Calculated properties

GGA-PBE gives a nanosheet of NiTa₂S₄ a computed band-gap energy of 0.0 eV.
HSE06 gives MgPb2S2Se [Imm2] a computed band-gap energy of 1.3 eV.
PBE0+D3(BJ) predicts that tetragonal InGa₅Sc₂N₈ [P4̄2m, no. 111] has a computed band-gap energy of 4.0 eV.
HSE06@PBE gives BaSrHf2O6 [Fm-3m] (+1% biaxial strain in the (111) plane, other dimensions held) a computed band-gap energy of 5.3 eV.
r²SCAN predicts that RhCu3 [Cmme] (at 6 GPa) has a computed band-gap energy of 0.0 eV.
HSEsol predicts that monoclinic CsCrP₂Se₇ [C2, no. 5] (at 1.5 GPa) has a computed band-gap energy of 1.9 eV.
revPBE gives hexagonal Nb₄C₃Ge [P6₃/mmc, no. 194] a computed band-gap energy of 0.0 eV.
GW (G₀W₀@PBE) gives zinc-blende InP [F-43m] (-1.5% biaxial strain in the (001) plane) a computed band-gap energy of 1.2 eV. Experiment gives InP (F-43m) a band gap of 1.3 eV (p-type).
LDA gives monoclinic AlB₃N₄ [C2/m, no. 12] (+1% biaxial strain in the (001) plane) a computed band-gap energy of 2.7 eV.
GGA-PBE predicts that hexagonal Pt₂NiCu [P6̄m2, no. 187] has a computed band-gap energy of 0.0 eV.
r²SCAN predicts that tetragonal Pb₂ScNbO₆ [P4/mmm, no. 123] (on the lattice of Ba2ScNbO6) has a computed band-gap energy of 1.9 eV. As measured, unstrained Pb2ScNbO6 (alloy, Pm-3m) has a band gap of 3.2 eV (optical absorption edge).
HSE06@PBE gives trigonal Zn₃S₂Se [P3m1, no. 156] (-2.4% biaxial strain in the (11-20) plane) a computed band-gap energy of 2.5 eV.
PBEsol+U predicts that tetragonal Pb₂ZrTiO₆ [P4/mbm, no. 127] has a computed band-gap energy of 1.7 eV.
HSE06@PBE predicts that ferroelectric LiTaO3 [R3c] (-0.75% uniaxial strain along [11-20]) has a computed band-gap energy of 5.6 eV. Experimentally, unstrained LiTaO3 (R3c) has a band gap of 4.7 eV.
HSE06@PBE predicts that Zn4TeSe3 [P-43m] has a computed band-gap energy of 2.1 eV.
revPBE predicts that zinc-blende GaP [F-43m] has a computed band-gap energy of 1.5 eV. In experiments on GaP (F-43m), the band gap is 2.35 eV (zincblende, 0 K).
r²SCAN predicts that orthorhombic NiAgSn₈ [C222, no. 21] has a computed band-gap energy of 0.0 eV.
GGA-PBEsol gives 3R-MoS₂ (+1% biaxial strain in the (0001) plane) a computed band-gap energy of 0.7 eV.
HSE06@PBE gives Sn2S3Se [Pmc21] (-1.2% uniaxial strain along [010]) (remark: doubtful: the k-points may have missed a band edge, or a crossing of bands) a computed band-gap energy of 1.5 eV.
HSE06@PBE gives a nanosheet of Pb₅SnO₆ a computed band-gap energy of 3.1 eV.
r²SCAN+rVV10 predicts that Cu4Ag2GaSn [Amm2] has a computed band-gap energy of 0.0 eV.
GLLB-SC predicts that orthorhombic Rb₂Se₃ [Cmc2₁, no. 36] (-1.5% uniaxial strain along [010]) has a computed band-gap energy of 1.6 eV.
HSE06@PBE gives orthorhombic CdZnSnO₄ [Pmma, no. 51] (+1.6% biaxial strain in the (001) plane) a computed band-gap energy of 2.0 eV.
HSEsol predicts that hexagonal AuCuGa₂O₄ [P6̄m2, no. 187] (at 9 GPa) has a computed band-gap energy of 1.6 eV.
LDA gives monoclinic Al₂CuSn [C2/m, no. 12] (at 0.5 GPa) a computed band-gap energy of 0.0 eV.
GGA-PBE predicts that trigonal PbSiGe₂ [P3m1, no. 156] (-2.25% uniaxial strain along [0001], other dimensions held) has a computed band-gap energy of 0.0 eV.
HSE06@PBE predicts that Ru4GeSi3 [R3] (-3% biaxial strain in the (0001) plane) (remark: doubtful: the step to a band edge, which was taken from another method's bands, may not hold here) has a computed band-gap energy of 0.2 eV.
r²SCAN gives hexagonal WTaTe₄ [P6̄m2, no. 187] a computed band-gap energy of 0.0 eV.
GGA-PBEsol predicts that Cd2HfZrO6 [P4/mmm] (at 10 GPa) has a computed band-gap energy of 0.0 eV.
GGA-PBEsol gives hexagonal Pt₄GeV [P6̄m2, no. 187] (+1.2% biaxial strain in the (0001) plane) a computed band-gap energy of 0.0 eV.
rev-vdW-DF2 gives trigonal MoReSTe₃ [P3m1, no. 156] (at 2 GPa) a computed band-gap energy of 0.0 eV.
HSE06@PBE predicts that monoclinic HgMg₃S₄ [Pm, no. 6] (at 4.5 GPa) has a computed band-gap energy of 3.0 eV.